First-principles data

According to PBEsol+DMFT at 1200 K with a fixed double counting, paramagnetic, FeCoRuGe (F-43m, no. 216) (double counting: fixed, kelvin: 1200) has a DMFT gap in the paramagnetic phase of 0.0 eV, a maximum single-axis long-lived local moment of the paramagnetic phase from DMFT of 2.6 Bohr magnetons and a largest single-axis instantaneous local moment from dynamical mean-field theory of 2.83 Bohr magnetons.
According to PBEsol+DMFT at 600 K with a fixed double counting, paramagnetic, Mo2Fe3Si (P6_3/mmc, no. 194) (double counting: fixed, kelvin: 600) has a DMFT gap in the paramagnetic phase of 0.0 eV, a DMFT quasiparticle mass enhancement m*/mb of 2.4, a coefficient of the T-linear electronic heat capacity per formula unit in DMFT of 76.2 mJ/(mol K²), a maximum single-axis long-lived local moment of the paramagnetic phase from DMFT of 1.1 Bohr magnetons and a largest single-axis instantaneous local moment from dynamical mean-field theory of 2.02 Bohr magnetons.
According to PBEsol+DMFT at 600 K with a fixed double counting, paramagnetic, Co5S8 (F-43m, no. 216) (double counting: fixed, kelvin: 600) has a DMFT gap in the paramagnetic phase of 0.0 eV, a DMFT quasiparticle mass enhancement m*/mb of 1.6, a coefficient of the T-linear electronic heat capacity per formula unit in DMFT of 36.5 mJ/(mol K²), a maximum single-axis long-lived local moment of the paramagnetic phase from DMFT of 0.8 Bohr magnetons and a largest single-axis instantaneous local moment from dynamical mean-field theory of 1.68 Bohr magnetons.
According to PBEsol+DMFT at 600 K, paramagnetic, La2Co2O3Se2 (I4/mmm, no. 139) (double counting: following, kelvin: 600) has a DMFT gap in the paramagnetic phase of 2.8 eV, a maximum single-axis long-lived local moment of the paramagnetic phase from DMFT of 2.8 Bohr magnetons and a largest single-axis instantaneous local moment from dynamical mean-field theory of 2.86 Bohr magnetons. Measurements on La2Co2O3Se2 (I4/mmm) find an optical gap of 1.4 eV (powder, absorption onset).
According to PBEsol+DMFT at 600 K with a fixed double counting, paramagnetic, YMnSi (P4/nmm) has a DMFT gap in the paramagnetic phase of 0.0 eV, a largest single-axis instantaneous local moment from dynamical mean-field theory of 3.34 Bohr magnetons and a maximum single-axis long-lived local moment of the paramagnetic phase from DMFT of 3.1 Bohr magnetons.
At the PBEsol+DMFT at 600 K with a fixed double counting, paramagnetic level, L10 CoPt (P4/mmm) (double counting: fixed, kelvin: 600) shows a DMFT gap in the paramagnetic phase of 0.0 eV, a DMFT quasiparticle mass enhancement m*/mb of 3.0, a coefficient of the T-linear electronic heat capacity per formula unit in DMFT of 41.9 mJ/(mol K²), a maximum single-axis long-lived local moment of the paramagnetic phase from DMFT of 1.4 Bohr magnetons and a largest single-axis instantaneous local moment from dynamical mean-field theory of 1.84 Bohr magnetons. Measurements on CoPt (phase not stated) find a band gap of 0 eV (metallic, no gap).
According to PBEsol+DMFT at 600 K with U = 7.3 eV, paramagnetic, CrCO3 (C2/m) (u: 7.3, double counting: following, kelvin: 600) has a DMFT gap in the paramagnetic phase of 3.9 eV, a maximum single-axis long-lived local moment of the paramagnetic phase from DMFT of 3.9 Bohr magnetons and a largest single-axis instantaneous local moment from dynamical mean-field theory of 3.98 Bohr magnetons.
At the PBEsol+DMFT at 600 K, paramagnetic level, LiRuO3 (R32, no. 155) (double counting: following, kelvin: 600) shows a DMFT gap in the paramagnetic phase of 0.0 eV, a DMFT quasiparticle mass enhancement m*/mb of 1.5, a coefficient of the T-linear electronic heat capacity per formula unit in DMFT of 7.1 mJ/(mol K²), a maximum single-axis long-lived local moment of the paramagnetic phase from DMFT of 0.5 Bohr magnetons and a largest single-axis instantaneous local moment from dynamical mean-field theory of 1.79 Bohr magnetons.